Calculated properties

LDA predicts that V$_{2}$ZnN (space group P6$_{3}$/mmc) has a DOS within ~0.2 eV of E$_{F}$ of 0.705 states/eV per atom.
r2SCAN predicts that Cu$_{2}$ZnSiSSe$_{3}$ (space group Cm) (+1.6% biaxial strain in the (001) plane, other dimensions held) has a strain-induced change in total energy of 5.180 meV atom⁻¹ and an average in-plane stress (σ$_{xx}$ + σ$_{yy}$)/2 (tensile > 0) of 2.460 GPa.
r2SCAN+D3(BJ) gives ZnSnF$_{6}$ (space group P312) (remark: without LO-TO splitting) a maximum zone-center phonon frequency (no LO-TO splitting) of 607 cm⁻¹.
LDA predicts that NbIrCo (space group P6$_{3}$/mmc) (+3.6% uniaxial strain along [11-20], other dimensions held) has a theoretical energy band gap of 0.0 eV.
r2SCAN+D3(BJ) gives LaNaOSe (space group P4/nmm) a frequency of the lowest Γ-point optical mode (negative values denote imaginary frequencies) of 59.73 cm⁻¹, a mean clamped-ion dielectric constant of 4.887, an orientationally averaged refractive index in the long-wavelength limit of 2.211 and an optical anisotropy Δn (n$_{e}$ − n$_{o}$) of -0.106.
LDA gives SrCa$_{2}$NSb (space group P4/mmm) a formation enthalpy of -1.2 eV/atom.
BEEF-vdW predicts that RuPdP (space group F-43m) (remark: doubtful) has a DOS within ~0.4 eV of E$_{F}$ of 0.520 states/eV per atom.
r2SCAN gives TiSe$_{2}$ (space group Pbcn) (-0.8% biaxial strain in the (001) plane) a frequency of the lowest Γ-point optical mode (negative values denote imaginary frequencies) of 68.88 cm⁻¹.
optB86b-vdW predicts that In$_{3}$AlSb$_{2}$As$_{2}$ (space group R3m) (+2.4% biaxial strain in the (0001) plane, other dimensions held) has a DOS within ~0.2 eV of E$_{F}$ of 0.045 states/eV per atom.
PET-OMAD-S (machine-learned potential) gives ordered TiTa0.5Nb0.5Cu4 (space group #12) ((010) in-plane biaxial strain of -1%) a frequency of the lowest Γ-point optical mode (negative values denote imaginary frequencies) of 75.77 cm⁻¹.
WC predicts that HfV$_{2}$N (space group P4/nmm) (on the lattice of HfTa2N) (remark: doubtful) has a net spin moment of 0.2 μB/atom.
HSE06 gives ceria (CeO2) (space group Fm-3m) (+0.5% biaxial strain in the (111) plane) a volume of 13 Å3/atom. Experimentally, unstrained CeO2 (Fm-3m) has a volume of 13.20 Å³/atom (diffraction).
PBEsol gives AlSb (space group F-43m) (at 1 GPa) a theoretical energy band gap of 1.1 eV. When AlSb (F-43m) at ambient pressure is measured, the band gap is 1.6 eV.
PBEsol predicts that Pb$_{2}$ZrTiO$_{6}$ (space group Pm) has a mean clamped-ion dielectric constant of 5.127 and an orientationally averaged refractive index in the long-wavelength limit of 2.264. In the lab, PbZr0.5Ti0.5O3 (alloy, P4mm) shows a refractive index of 2.54 (film, ellipsometry at 633 nm). In the lab, PbZr0.5Ti0.5O3 (perovskite, P4mm) shows an electronic permittivity of 5.64 (film, spectroscopic ellipsometry).
r2SCAN gives HfTi$_{2}$Rh$_{2}$NiAl$_{3}$ (space group Amm2) a theoretical energy band gap of 0.0 eV.
r2SCAN+D3(BJ) predicts that alpha-As (-2% uniaxial strain along [11-20]) has a frequency of the lowest Γ-point optical mode (negative values denote imaginary frequencies) of 184.1 cm⁻¹.
PBEsol predicts that NiAs-type NbS (started as NiAs type) (remark: doubtful) has an electrical resistivity at 300 K of 34 uOhm cm.
LDA gives CsClI$_{6}$ (space group R-3m) a volume of 42 Å3/atom.
PET-OMat-S (machine-learned potential) gives Sc2N (space group R-3m) a frequency of the lowest Γ-point optical mode (negative values denote imaginary frequencies) of 45.54 cm⁻¹.
r2SCAN gives CuIn$_{4}$ (space group Pm-3m) a volume of 26 Å3/atom.
PBEsol gives HfOsIrAl (space group F-43m) a theoretical energy band gap of 0.3 eV.
HSE06 predicts that Y$_{2}$AgAuTe (space group P-6m2) has a frequency of the lowest Γ-point optical mode (negative values denote imaginary frequencies) of 46.51 cm⁻¹.
HSE06 predicts that Li$_{2}$CdI$_{4}$ (space group P-42m) has a formation enthalpy of -1.2 eV/atom.
r2SCAN predicts that AlB2P2Sb (space group P3m1) has a hole effective mass (harmonic mean over directions) of 0.277 m₀.